Calculated properties

| crystal | symmetry | method | result | measured |
|---|---|---|---|---|
| Tl4CdI6 | P4/mnc | DFT-HSE06 | lattice constant a 9.449 Å; lattice constant c 9.922 Å | a = 9.231, c = 9.595 Å (293 K, diffraction) |
| K₂CuIn₃Se₆ | C2/c, No. 15 | DFT-PBEsol | lattice constant a 11.444 Å; lattice constant b 11.445 Å; lattice constant c 21.340 Å; cell angle β 97.93 degrees | - |
| langasite-type Sr₃Ga₃TaSi₂O₁₄ | - | revPBE+D3 | lattice constant a 8.338 Å; lattice constant c 5.104 Å | a = 8.293, c = 5.078 Å (diffraction) |
| orthorhombic ZnGeN₂ | Pna2₁, No. 33 | DFT (LDA) | lattice constant a 5.395 Å; lattice constant b 6.340 Å; lattice constant c 5.139 Å | a = 5.467, b = 6.446, c = 5.191 Å (powder XRD, on the paper's own axes) |
| Ti₃SiC₂ | P6₃/mmc, No. 194 | r2SCAN+D4 | lattice constant a 3.060 Å; lattice constant c 17.638 Å | a = 3.06, c = 17.69 Å |
| NaAsSe2 | Pbca | SCAN | lattice constant a 5.836 Å; lattice constant b 24.241 Å; lattice constant c 11.893 Å | a = 5.83, b = 24.27, c = 11.82 Å (diffraction, on the paper's own axes) |
| Cr₃Ir | Pm3̄n, No. 223 | r2SCANh | lattice constant a 4.810 Å | a = 4.681 Å (298 K, powder X-ray diffractometry) |
| Bi₆Cu₃S₁₀I | Pnma, No. 62 | DFT-PBE | lattice constant a 17.716 Å; lattice constant b 4.032 Å; lattice constant c 27.634 Å | a = 17.476, b = 4.008, c = 27.391 Å (296 K, diffraction, on the paper's own axes) |
| Eu3In2P4 | Pnnm | r2SCAN+D4 | lattice constant a 6.580 Å; lattice constant b 15.958 Å; lattice constant c 4.273 Å | a = 6.699, b = 16.097, c = 4.271 Å (90 K, diffraction, on the paper's own axes) |
| IrSe₂ | Pnma, No. 62 | DFT-r2SCAN | lattice constant a 21.156 Å; lattice constant b 3.764 Å; lattice constant c 5.983 Å | a = 20.94, b = 3.74, c = 5.93 Å (diffraction, on the paper's own axes) |
| orthorhombic BaI₂ | Pnma, No. 62 | r2SCAN+D3 | lattice constant a 8.909 Å; lattice constant b 5.296 Å; lattice constant c 10.712 Å | a = 8.922, b = 5.304, c = 10.695 Å (quoted from Brackett et al., on the paper's own axes) |
| AuI | P42/ncm | DFT-r2SCAN | lattice constant a 4.336 Å; lattice constant c 14.595 Å | a = 4.355, c = 13.709 Å (295 K, synchrotron powder XRD) |